| crystal | symmetry | system | functional | result | expt. |
|---|---|---|---|---|---|
| alpha-MoO3 | - | +0.8% biaxial strain in the (100) plane | HSE06 hybrid DFT | calculated smallest direct gap 4.272 eV | MoO3 (orthorhombic alpha-MoO3, Pnma): smallest direct gap = 3.2 eV (nanostructure, diffuse reflectance spectroscopy) |
| GaSiO3 | P-31m | - | DFT (PBEsol) | lowest optical phonon at the zone centre (negative if imaginary) 183.5 cm⁻¹; mean electronic relative permittivity 3.520; long-wavelength refractive index (mean over directions) 1.876; birefringence (extraordinary less ordinary index) 0.075 | - |